Computed values

Calculations on PbSnSSe [R-3m, rhombohedral] with HSE06 yield a calculated band gap of 0.22 eV.
With HSE06+D3(BJ), we obtain for ordered InGaTe2.5S0.5 [Cm, monoclinic] a calculated band gap of 0.95 eV.
Calculations on CdZn4O5 [I4/mmm] with GGA-PBEsol yield a calculated band gap of 0.00 eV.
With HSE12s, we obtain for Sc4P3Se [Pm-3m, cubic] (on the lattice of Sc4As3Se) a calculated band gap of 0.00 eV.
Calculations on γ-TiCu (+3% biaxial strain in the (110) plane, other dimensions held) with GGA-PBEsol yield a calculated band gap of 0.00 eV.
Calculations on InZn2Sn [Fm-3m] with HSE06 yield a calculated band gap of 0.00 eV.
With HSE06, we obtain for WAg2Ni [P4/mmm, tetragonal] a calculated band gap of 0.00 eV.
Calculations on RbMgAsBr3Cl3 [P1, triclinic] with GGA-PBEsol yield a calculated band gap of 3.25 eV.
With r²SCAN, we obtain for SrAl2Te4 [I422] (on the lattice of CaAl2Te4) a calculated band gap of 1.87 eV.
With HSE06, we obtain for AgSnBr3 [P1, triclinic] (on the lattice of AgSnCl3) a calculated band gap of 2.89 eV.
With HSE06, we obtain for cadmium metagermanate [R-3, rhombohedral] (on the lattice of ZnGeO3) a calculated band gap of 4.41 eV.
Calculations on WSSe [P-3m1, trigonal] with evGW0@r²SCAN yield a calculated band gap of 1.36 eV. Measurements on WSSe (P3m1) find an optical gap of 1.89 eV (film, 1 layer, 4 K, reflectance contrast and photoluminescence).